## CoPd (space group Pmma, no. 51), +3% equibiaxial strain in (001)
vdW-DF results
magnetic moment: 1.11 μ_B/atom
lab value: unstrained CoPd (alloy, Fm-3m): saturation moment per atom = 1.165 μB (magnetic induction)

## D03 Fe3Ge, +1.5% axial strain along [111] at fixed cross-section
PBEsol results
magnetic moment: 1.30 μ_B/atom
lab value: unstrained Fe3Ge (Fm-3m): saturation moment per atom = 1.323 μB (saturation magnetisation)

## U2CoPtSn (space group Pmc2_1, no. 26)
PBEsol+SOC results
remark: doubtful
magnetic moment: 0.37 μ_B/atom

## Co4Cu3Al (space group Cm, no. 8)
r2SCAN results
magnetic moment: 0.79 μ_B/atom